Compound; Symmetry; System; Theory; Remark; Result; measured
B31 RhGe; -; -; DFT (LDA); -; calculated energy band gap 0.0 eV; band gap = 0 eV (a metal, no gap)
Hg3Cd3SSe5; P3m1; -; DFT-r2SCAN; -; incompressibility 52 GPa; -
NiK2Cl5; I4mm, No. 107; lattice parameters set to Rb2NiCl5 values; r2SCAN+SOC; -; "maximum spin magnetic moment on a single atom 0.843 μ_B; largest magnitude of the atomic orbital moment μL 0.020 μ_B"; -
HfCd4GeO8; C2/m, No. 12; -; DFT-r2SCAN; doubtful; harmonic average of the effective mass of holes over crystal directions 2.095 m_e; -
Sr3GeO; Pnma; -; MN12-SX; doubtful: the k-mesh, or the interpolation on it, may be too coarse; "onset energy of strong light absorption (abs. coeff. 10/μm) 1.112 eV; R(589 nm) 36.23 %; refractive index at 589 nm 3.701; k at 589 nm 1.055"; -
Cd4AsSe2I; C2, No. 5; -; B1WC; -; calculated energy band gap 1.3 eV; -
AlMgYLa; P4mm, No. 99; -; AM05; -; calculated energy band gap 0.0 eV; -
MgZn5Se6; P3m1; -; DFT-PBEsol; -; "elastic stiffness constant C13 37.75 GPa; elastic stiffness constant C33 112.1 GPa; elastic stiffness constant C44 20.32 GPa; ν (Hill average) 0.321; polycrystalline longitudinal elastic wave velocity vl 4.380 km s⁻¹; transverse elastic wave velocity in the polycrystal 2.248 km s⁻¹"; -
HfPtS3Te; P3m1; +1.5% uniaxial strain along [0001]; MN15-L; -; median optical transition energy 3.277 eV; -
NiCo3Mn4; P4/mmm, No. 123; -; DFT-HSE06; -; calculated energy band gap 0.0 eV; -
NiRhCo4; P-6m2, No. 187; -; DFT (LDA); -; "M_orb for the most magnetic atomic species 0.068 μ_B; ν (Hill average) 0.294; polycrystalline longitudinal elastic wave velocity vl 6.483 km s⁻¹; transverse elastic wave velocity in the polycrystal 3.504 km s⁻¹; elastic-constant Debye temperature TD 527.9 K"; -
Mo5Ni; C2/m; -; DFT-r2SCAN; -; "lattice parameter a 9.087 Å; cell parameter along the b axis 2.601 Å; cell parameter along the c axis 8.613 Å; volumetric mass density 9.940 g/cm³; average nearest-neighbor distance 2.601 Å; lattice angle β of the conventional cell 117.9 degrees"; -
Zn10NiMg; Imm2, No. 44; -; PET-OMat-S (machine-learned potential); -; formation energy per atom -0.1 eV/atom; -
Sr4ZnCdO6; C2/m; at 2 GPa; DFT-HSE06; -; "longest Zn–X distance (X = first-shell neighbor) 2.133 Å; relative volume change -2.125 %"; -
CdPb2SeO6; Fm-3m, No. 225; -; BEEF-vdW; doubtful: the cell is unstable against strain in DFT; "elastic stiffness constant C11 192.4 GPa; elastic stiffness constant C12 79.89 GPa; elastic stiffness constant C44 -55.97 GPa"; -
Ni12CoSn3; P4/mmm, No. 123; -; DFT-PBEsol; -; formation energy per atom -0.2 eV/atom; -